Calculated properties

- Ag2SiS3 in Cc, -2% uniaxial strain along [010]: AM05 calculated bandgap 1.44 eV
- GaAl4AsSb4 in R3m, +1.5% biaxial strain in the (0001) plane: TM (remark: doubtful: the cell isn't fully relaxed) calculated bandgap 0.07 eV
- CdAs2 in I4122, no. 98: mBJ calculated bandgap 0.92 eV [lab value: band gap 1.0 eV (approximate value, crystalline)]
- rock-salt TiC in Fm-3m, -1% uniaxial strain along [111]: PBEsol calculated bandgap 0.00 eV
- TlSbF6 in C2/m: HSE06 calculated bandgap 5.20 eV
- Ni2CuAl in Fm-3m: r2SCAN calculated bandgap 0.00 eV
- BaMoO4 in Cmcm: evGW@r²SCAN calculated bandgap 7.44 eV [lab value: BaMoO4 (I41/a): optical gap 4.43 eV (at an unstated temperature, by optical absorption, on a single crystal)]
- CaZr2Ag2 in I4/mmm: HSE06 calculated bandgap 0.00 eV
- FrK4Br5 in Immm, no. 71, +3.6% uniaxial strain along [010], other dimensions held: HSE06 calculated bandgap 5.23 eV
- Na2LiN9 in C2/m: DD-PBE0 calculated bandgap 7.43 eV
- AuGeSb in P213, no. 198: HISS calculated bandgap 0.00 eV
- ordered Ga0.2Al0.8Sb0.6As0.4 in R3m, no. 160: HSE06 calculated bandgap 0.60 eV
- MgBePH in P3m1, no. 156: PBEsol calculated bandgap 0.00 eV
- IrCu2Al in F-43m, no. 216: r2SCAN calculated bandgap 0.00 eV
- CsBrF2 in Pnnm, +0.5% biaxial strain in the (010) plane: PBEsol calculated bandgap 3.42 eV
- TiAl2 in Cmmm, -1% biaxial strain in the (100) plane: MS-B86bl calculated bandgap 0.00 eV